r²SCAN run on Nb1 Se7 Te1 W3 (space group #156), -1.5% axial strain in the [1-100] direction finished: theoretical band gap = 0.00 eV
HISS run on NaCl-type scandium bismuthide finished: theoretical band gap = 0.00 eV
HSE06 run on CdCN2 (cadmium cyanamide) (space group #166) finished: theoretical band gap = 3.59 eV
r²SCAN run on K2 O7 Pb1 Si2 Sr1 (space group #143), lattice fixed to that of K2SrPbGe2O7 finished: theoretical band gap = 3.64 eV
HSE06 run on As1 Ca1 (space group #194), starting from the NiAs-type structure finished: theoretical band gap = 0.00 eV
SOGGA run on 4H-germanium (space group #194), +1% axial strain in the [0001] direction finished: theoretical band gap = 0.00 eV
PBEsol run on Na1 O2 Y1 (space group #194) finished: theoretical band gap = 1.95 eV
r²SCAN-L run on YPd2Al (space group P63/mmc), +1% biaxial strain in the (0001) plane finished: theoretical band gap = 0.00 eV
optB86b-vdW+SOC run on Co1 Fe1 (space group #166) finished: theoretical band gap = 0.00 eV [lab value: Co1 Fe1 (phase not stated): band gap 0 eV (metallic, no gap)]
HSE06 run on NbMoW4CN5 (space group Pm) finished: theoretical band gap = 0.00 eV
GW (G₀W₀@HSE06) run on ordered Sn0.5Ge0.5O2 (space group #65), +2.4% equibiaxial strain in (100) finished: theoretical band gap = 3.21 eV
LDA run on TaNbC2 (space group C2/m), C2/m order finished: theoretical band gap = 0.00 eV
r²SCAN run on ordered Mg0.125Cd0.5Zn0.375S (space group #156), +1.6% axial strain in the [0001] direction finished: theoretical band gap = 1.68 eV
HSE06 run on ordered PbS0.2Se0.4Te0.4 (space group #160) finished: theoretical band gap = 0.92 eV
vdW-DF-C09 run on ordered Ga0.2Al0.8P (space group #119) finished: theoretical band gap = 1.46 eV
r²SCAN run on Cu2 O2 Sr1 (space group #141), +1.5% equibiaxial strain in (100) finished: theoretical band gap = 2.05 eV [lab value: unstrained Cu2 O2 Sr1 (I41/amd): band gap 3.3 eV]